| formula | space group | case | experiment | theory | remark | result |
|---|---|---|---|---|---|---|
| BaAg2Se2 | I4/mmm | +1% biaxial strain in the (001) plane | - | SevenNet-0 (machine-learned potential) | - | minimum optical phonon frequency ω_min at the Γ point (imaginary modes negative) 40.58 1/cm |
| MoPt | P-6m2 | -3% biaxial strain in the (0001) plane | - | WC | - | theoretical band gap 0.00 eV |
| ordered W₀.₅Mo₀.₅N | C2/m | - | - | MACE-MPA-0 (machine-learned potential) | without LO-TO splitting | highest-frequency Γ mode without LO–TO splitting 626 1/cm |
| PbHg4SeTe4 | R3m | - | - | r²SCAN | - | a-axis lattice constant 4.604 angstrom; lattice parameter c 59.64 angstrom; ρ_calc 7.276 g/cm³; avg. NN distance rNN 2.827 angstrom |
| AgCrSeTe | R3m | - | - | CHGNet 0.3.0 (machine-learned potential) | - | V/N 27.7 Å³ per atom |
| WCrCN | I-4m2 | - | - | GGA-PBEsol | - | V/N 9.4 Å³ per atom |
| CuScSiO₄ | I2₁2₁2₁ | at 3 GPa | - | optB88-vdW | - | electron effective mass 0.70 m0 |
| ordered Hf₀.₅Zr₀.₅SSe | - | 2D sheet, +2% biaxial strain in its plane | - | optB86b-vdW | - | IP 6.13 eV |
| Zr₂InC MAX phase | - | -3% uniaxial strain along [0001], other dimensions held | - | r²SCAN | - | electronic DOS in a window of about ±0.2 eV centered on the Fermi energy 0.277 states/eV per atom |
| Co5Ni3SiGe3 | P3m1 | - | - | PET-OMat-S (machine-learned potential) | - | elastic stiffness coefficient c44 41.09 GPa; VRH Poisson's ratio 0.409; longitudinal sound speed in the polycrystalline material 4.912 km s⁻¹; speed of sound (shear waves, polycrystal) 1.929 km s⁻¹; θD from the mean sound velocity 288.2 K |
| CrCoSb₄ | P2/m | - | - | PET-OMat-S (machine-learned potential) | - | bulk modulus B0 58 GPa |
| InP₃ | R-3m | - | volume = 19.79 Å³/atom (diffraction) | PET-OMat-S (machine-learned potential) | - | V/N 20.6 Å³ per atom |
| Li₃BiS₃ | R3c | at 5 GPa | - | GGA-PBEsol | - | theoretical smallest valence-to-conduction band gap at the same k-point 2.450 eV |
| CoRu₂Si₆ | Immm | - | - | GGA-PBEsol | - | E_f -0.47 eV per atom |
| PdNb₂S₃Se₃ | Cm | -1.6% uniaxial strain along [010] | - | PBE+D3(BJ) | - | a-axis lattice constant 12.04 angstrom; b 3.227 angstrom; lattice parameter c 10.10 angstrom; ρ_calc 5.876 g/cm³; avg. NN distance rNN 2.458 angstrom; d_min(Se–first shell) 2.455 angstrom |
| Pb₄Nb₂O₉ | P-3m1 | - | - | GGA-PBE | - | V/N 16.4 Å³ per atom |
| SbVSe₄ | P-6m2 | +0.5% uniaxial strain along [11-20] | - | PBE+D3(BJ) | - | V/N 22.3 Å³ per atom |
| Al₂InN₃ | P-3m1 | -1% biaxial strain in the (0001) plane | - | PBEsol+D3 | - | hole effective mass (harmonic mean over directions) 0.673 m0 |
| zinc-blende InP | F-43m | +1.2% biaxial strain in the (001) plane | unstrained InP (zincblende, F-43m): hole mass = 0.6 m_e | GGA-PBEsol | - | hole effective mass (harmonic mean over directions) 0.093 m0; total energy per atom referenced to zero strain 1.972 meV per atom; average of the two in-plane principal stresses (tension taken as positive) 1.027 GPa |
| SnSiO4 | Cmmm | -0.5% biaxial strain in the (001) plane | - | DFT-LDA | - | V/N 9.5 Å³ per atom |
| ScAlO3 | R3c | at 4 GPa | - | MACE-MPA-0 (machine-learned potential) | - | minimum optical phonon frequency ω_min at the Γ point (imaginary modes negative) 231.6 1/cm |
| hexagonal close-packed Ru | - | -0.75% biaxial strain in the (10-10) plane | - | DFT-LDA | - | electronic DOS in a window of about ±0.2 eV centered on the Fermi energy 0.755 states/eV per atom; Fermi-surface average of vF 6.858 10⁵ m/s; total energy per atom referenced to zero strain 4.167 meV per atom; average of the two in-plane principal stresses (tension taken as positive) -6.043 GPa |
| In3AlN4 | C2/m | +2% uniaxial strain along [010] | - | HSE06@PBE | - | theoretical smallest valence-to-conduction band gap at the same k-point 1.481 eV |
| Ba2Sb | Pnma | - | - | revPBE+D3(BJ) | doubtful: it includes the strain energy of another functional's geometry | E_f -0.82 eV per atom |